GaIn<sub>7</sub>P<sub>6</sub>Sb<sub>2</sub> (space group Cm) by r2SCAN meta-GGA -> a 8.514 Å, b lattice parameter 8.494 Å, cell parameter along the c axis 11.99 Å
CNNbZr (space group P3m1), hafnium-for-zirconium substitution (site 3 of 3), 16.7% Hf by r2SCAN meta-GGA -> a 3.132 Å, cell parameter along the c axis 16.58 Å, average nearest-neighbor distance at the 6-coordinate dopant site 2.282 Å, atomic volume change ΔΩ/Ω<sub>0</sub> -0.320 %
Ge<sub>2</sub>Hf<sub>3</sub>Ni<sub>4</sub>Si<sub>2</sub> (space group C2/m), indium-for-silicon substitution, 1 in 6 by r2SCAN meta-GGA -> a 7.514 Å, b lattice parameter 12.80 Å, cell parameter along the c axis 3.881 Å, average nearest-neighbor distance at the 6-coordinate dopant site 2.523 Å, atomic volume change ΔΩ/Ω<sub>0</sub> 2.191 %
roterbärite (BiCuPdSe<sub>3</sub>) by HSE06 hybrid DFT -> a 5.199 Å, b lattice parameter 8.040 Å, cell parameter along the c axis 13.57 Å, density ρ 7.213 g/cm3, mean nearest-neighbour (NN) spacing 2.476 Å, minimum interatomic distance 2.411 Å; vs measured: a = 5.005, b = 7.992, c = 13.597 Å (diffraction, on the paper's own axes)
cubic CaSiO3 perovskite (space group Pm-3m), Pb substituting for Si, 1 in 8 by r2SCAN meta-GGA -> a 3.657 Å, average nearest-neighbor distance at the 6-coordinate dopant site 2.008 Å, atomic volume change ΔΩ/Ω<sub>0</sub> 7.410 %
Ba<sub>2</sub>O<sub>7</sub>Si<sub>2</sub>Zn (space group C2/c), rubidium-for-barium substitution, 25% Rb by r2SCAN meta-GGA -> a 8.485 Å, b lattice parameter 10.82 Å, cell parameter along the c axis 8.486 Å, average nearest-neighbor distance at the 8-coordinate dopant site 2.944 Å, atomic volume change ΔΩ/Ω<sub>0</sub> 1.939 %
Cu<sub>3</sub>FrS<sub>2</sub> (space group P-3m1) by r2SCAN meta-GGA -> a 5.342 Å, cell parameter along the c axis 6.880 Å
AlO<sub>3</sub>Sb (space group R3m) by HSE06 hybrid DFT -> a 5.383 Å, cell parameter along the c axis 6.787 Å, density ρ 5.754 g/cm3, mean nearest-neighbour (NN) spacing 1.886 Å, Al–neighbour distance averaged over the 6 closest atoms 1.941 Å
antifluorite Mg<sub>2</sub>Si, iridium-for-magnesium substitution, 1 in 32 by r2SCAN meta-GGA -> a 6.304 Å, average nearest-neighbor distance at the 4-coordinate dopant site 2.548 Å, atomic volume change ΔΩ/Ω<sub>0</sub> -1.600 %
ilmenite CdO<sub>3</sub>Sn (space group R-3), bromine-for-oxygen substitution, 1 in 24 by r2SCAN meta-GGA -> a 5.533 Å, cell parameter along the c axis 15.40 Å, average nearest-neighbor distance at the 3-coordinate dopant site 2.632 Å, atomic volume change ΔΩ/Ω<sub>0</sub> 4.972 %
RuAl2 (space group Fddd), Mg substituting for Al, 1 in 16 by r2SCAN meta-GGA -> a 4.711 Å, b lattice parameter 7.980 Å, cell parameter along the c axis 8.857 Å, average nearest-neighbor distance at the 10-coordinate dopant site 2.691 Å, atomic volume change ΔΩ/Ω<sub>0</sub> 0.956 %
CoCuNb (space group Amm2), manganese-for-cobalt substitution (6-fold site), 1 in 12 by r2SCAN meta-GGA -> a 7.958 Å, b lattice parameter 4.774 Å, cell parameter along the c axis 8.487 Å, average nearest-neighbor distance at the 6-coordinate dopant site 2.457 Å, atomic volume change ΔΩ/Ω<sub>0</sub> 0.631 %
Se<sub>4</sub>TiZr (space group P2/m), cerium-for-titanium substitution, 1 in 4 by rVV10 -> a 6.116 Å, b lattice parameter 3.796 Å, cell parameter along the c axis 6.581 Å, average nearest-neighbor distance at the 6-coordinate dopant site 2.852 Å, atomic volume change ΔΩ/Ω<sub>0</sub> 5.021 %
AlIn<sub>4</sub>P<sub>4</sub>Sb (space group I-4m2), arsenic-for-phosphorus substitution (next to 4 In), 1 in 12 by r2SCAN meta-GGA -> a 4.210 Å, cell parameter along the c axis 29.82 Å, average nearest-neighbor distance at the 4-coordinate dopant site 2.632 Å, atomic volume change ΔΩ/Ω<sub>0</sub> 0.666 %
IrMgRuTa (space group F-43m) by r2SCAN meta-GGA -> a 6.234 Å
As<sub>2</sub>W (space group C2/m), tin-for-tungsten substitution, 8.33% Sn by r2SCAN meta-GGA -> a 9.178 Å, b lattice parameter 3.485 Å, cell parameter along the c axis 7.631 Å, average nearest-neighbor distance at the 11-coordinate dopant site 2.990 Å, atomic volume change ΔΩ/Ω<sub>0</sub> 3.189 %